HISS predicts that SnNb2S2Se4 in P3m1 has a calculated band-gap energy of 0.00 eV.

r2SCAN-L predicts that Mo2WTaN4 in P-3m1 (at 6 GPa) has a calculated band-gap energy of 0.00 eV.

LDA predicts that PtSrAs2O8 in C2/m has a calculated band-gap energy of 1.41 eV.

optB88-vdW+SOC gives Ti2VSe6 in R-3 a calculated band-gap energy of 0.00 eV.

LDA predicts that RhW in P4/mmm has a calculated band-gap energy of 0.00 eV. Measurements on RhW (phase not stated) find a band gap of 0 eV (a metal, no gap).

r²SCAN predicts that Mg3Pt2Cu in P4/mmm has a calculated band-gap energy of 0.00 eV.

PBEsol predicts that Al5N2P2As in Imm2 has a calculated band-gap energy of 1.07 eV.

optB86b-vdW predicts that Be4SO3 in Amm2 has a calculated band-gap energy of 3.02 eV.

LDA gives Nb2YLaO8 in I-4 a calculated band-gap energy of 3.99 eV.

PBEsol predicts that ordered CrTe1.25Se0.75 in R3 has a calculated band-gap energy of 0.00 eV.

DD-RSH-CAM predicts that NaScH4 in Cmcm has a calculated band-gap energy of 3.71 eV.

PBEsol gives ZnMg3Ca in I4mm a calculated band-gap energy of 0.00 eV.

CAM-B3LYP predicts that Ag2CO3 in P21/m (at 10 GPa) has a calculated band-gap energy of 5.34 eV. In the lab, Ag2CO3 (monoclinic, P21/m) at ambient pressure shows a band gap of 2.5 eV.

SCAN gives AuGeAs in R3m a calculated band-gap energy of 0.64 eV.

AM05 predicts that lutetium(III) phosphate in P4/nbm has a calculated band-gap energy of 4.52 eV. In the lab, LuPO4 (I41/amd) shows an optical gap of 8.6 eV (host exciton creation energy).

HSE06 predicts that SnAlMn in Pnma ((001)-plane biaxial strain: +1.6%) has a calculated band-gap energy of 1.74 eV.

PBEsol gives Cu3Rh2Ba in P6/mmm (lattice parameters set to BaRh2Zn3 values) a calculated band-gap energy of 0.00 eV.

OFR2 predicts that Hf2AlC in R-3m has a calculated band-gap energy of 0.00 eV.

PBEsol gives CuNiSrSi in P6_3mc a calculated band-gap energy of 0.00 eV.

HSE06 predicts that Pb2Li2Se3 in C2/m has a calculated band-gap energy of 1.18 eV.

HSE06 predicts that MnGa4 in Im-3m (at 2 GPa) has a calculated band-gap energy of 0.00 eV. In the lab, MnGa4 (Im-3m) at ambient pressure shows a band gap of 0 eV (a metal, no gap).

HSEsol gives Ga2BN2P in Imm2 (+2% uniaxial strain along [001]) a calculated band-gap energy of 1.96 eV.

HSE06 predicts that In4AuAg in P4/mmm (lattice parameters set to NiAuIn4 values) has a calculated band-gap energy of 0.00 eV.

LDA gives chalcopyrite silver aluminium diselenide in I-42d a calculated band-gap energy of 1.06 eV. Experiment gives it a band gap of 2.55 eV.

GW (G0W0@r2SCAN) predicts that In4CdP4Se in R3m (under +2.4% shear between [1-100] and [11-20]) has a calculated band-gap energy of 1.15 eV.

HSE06 predicts that La2SeO5 in Aem2 (at 4 GPa) has a calculated band-gap energy of 4.60 eV.

LDA predicts that ordered Ba0.25Ca0.75Se in P4/mmm (at 2 GPa) has a calculated band-gap energy of 1.48 eV.

optB88-vdW predicts that kotulskite (palladium monotelluride) has a calculated band-gap energy of 0.00 eV. In experiments on it, the band gap is 0 eV (NiAs type, a metal, no gap).

HSE06 predicts that Ta2Ge3 in I4/mmm has a calculated band-gap energy of 0.00 eV.

r2SCAN+D3(BJ) predicts that InGa5Te3Se3 in Cm (+2% uniaxial strain along [010]) has a calculated band-gap energy of 1.16 eV.

HISS predicts that Zr3SiSe in Cmcm ((001)-plane biaxial strain: +1.6%) has a calculated band-gap energy of 0.00 eV.

HSE06 predicts that CuNiYMg in F-43m has a calculated band-gap energy of 0.00 eV.